Simulation summary

| formula | symmetry | system | expt. | functional | remark | highest zone-center phonon [cm-1] |
|---|---|---|---|---|---|---|
| Ga5N2As2Sb | #160 | - | - | PET-OMAD-S (machine-learned potential) | without LO-TO splitting | 585 |
| Mg2Pt4Zn2B | #139 | - | - | DFT-PBEsol | without LO-TO splitting | 682 |
| Cu3Si2 | R-3m | +1.12% shear strain between [0001] and [1-100] | - | PET-OMAD-S (machine-learned potential) | without LO-TO splitting | 337 |
| TiS2 | #136 | pressure: 6 GPa | - | HISS | without LO-TO splitting | 460 |
| MgHfIrGa | #216 | - | - | DFT-PBEsol | without LO-TO splitting | 308 |
| LaRhSi2 | R-3m | - | - | PET-OMAD-S (machine-learned potential) | without LO-TO splitting | 323 |
| Y2B | #166 | - | - | PET-OMat-S (machine-learned potential) | doubtful: it relaxed to a cell whose proportions differ from the given one's by over 8%; without LO-TO splitting | 386 |
| MgCu2Al3 | #123 | - | - | MACE-MPA-0 (machine-learned potential) | doubtful: it relaxed to a cell whose proportions differ from the given one's by over 8%; without LO-TO splitting | 258 |
| ordered Cd0.75Hg0.25Se | #160 | with the lattice vectors of Cd3HgS4 | - | Stillinger-Weber (force field) | without LO-TO splitting | 282 |
| RuPtZnAl | #216 | - | - | DFT-PBEsol | without LO-TO splitting | 305 |
| NaLiTlSb | #160 | - | - | DFT-PBEsol | doubtful: it relaxed to a cell whose proportions differ from the given one's by over 8%; without LO-TO splitting | 354 |
| tetragonal PbTiO3 | #99 | +0.75% [001]/[100] shear strain | unstrained PbTiO3 (tetragonal, P4mm): highest zone-centre phonon 794 cm⁻¹ (single crystal, A1(LO3) mode, Raman) | DFT (r2SCAN) | without LO-TO splitting | 741 |
| Pt2CdCu | P4mm | - | - | PET-OMAD-S (machine-learned potential) | without LO-TO splitting | 211 |
| AgCuCdSiSe4 | I-4 | +3.6% uniaxial strain along [110], other dimensions held | - | SevenNet-0 (machine-learned potential) | without LO-TO splitting | 352 |
| Rb2CuAgZn2Se4 | C2/m | - | - | DFT-PBEsol | without LO-TO splitting | 314 |
| ordered HgS0.25Se0.25Te0.5 | #156 | with the lattice vectors of Cd4SSeTe2 | - | PET-OMAD-S (machine-learned potential) | without LO-TO splitting | 253 |
| NbMoCN | #160 | with the lattice vectors of NbZrCN | - | DFT (r2SCAN) | without LO-TO splitting | 614 |
| Rb2AuCuTe2 | #12 | - | - | DFT (r2SCAN) | without LO-TO splitting | 266 |
| Zr2ZnGa3 | #166 | - | - | DFT-PBEsol | without LO-TO splitting | 302 |
| VN2F4 | #2 | - | - | HSE06+D3(BJ) | without LO-TO splitting | 2480 |
| Ga5N2P2Sb | #160 | - | - | DFT-PBEsol | without LO-TO splitting | 612 |
| CuPt4 | #87 | (001) plane strained biaxially by +1.6%, remaining dimensions unchanged | - | PET-MAD-S 1.6 (machine-learned potential) | without LO-TO splitting | 163 |
| Ca2CuGa | #225 | - | - | DFT (r2SCAN) | without LO-TO splitting | 204 |
| PbSi4C | #44 | - | - | PET-OMat-S (machine-learned potential) | without LO-TO splitting | 579 |
| AlB2-type CaSi2 | - | pressure: 5 GPa | CaSi2 (layered Zintl phase, R-3m) at ambient pressure: highest zone-centre phonon 415 cm⁻¹ (powder, Raman spectroscopy) | HISS | without LO-TO splitting | 506 |
| Ti3Ru | #63 | - | - | MACE-MPA-0 (machine-learned potential) | without LO-TO splitting | 260 |
| Co2RuAl3 | #123 | - | - | MACE-MPA-0 (machine-learned potential) | without LO-TO splitting | 351 |
| Pb4CdS3Se2 | #160 | - | - | hybrid DFT (HSE06) | without LO-TO splitting | 238 |
| HgCd2STe2 | #5 | - | - | DFT (r2SCAN) | without LO-TO splitting | 247 |
| ordered AgInS1.5Se0.5 | #5 | - | - | DFT-PBEsol | without LO-TO splitting | 308 |
| Sn5GeSi3C3 | #8 | - | - | DFT-PBEsol | without LO-TO splitting | 575 |
| ordered GaP0.8Sb0.2 | #44 | (100) plane strained biaxially by +1%, remaining dimensions unchanged | - | DFT (r2SCAN) | without LO-TO splitting | 370 |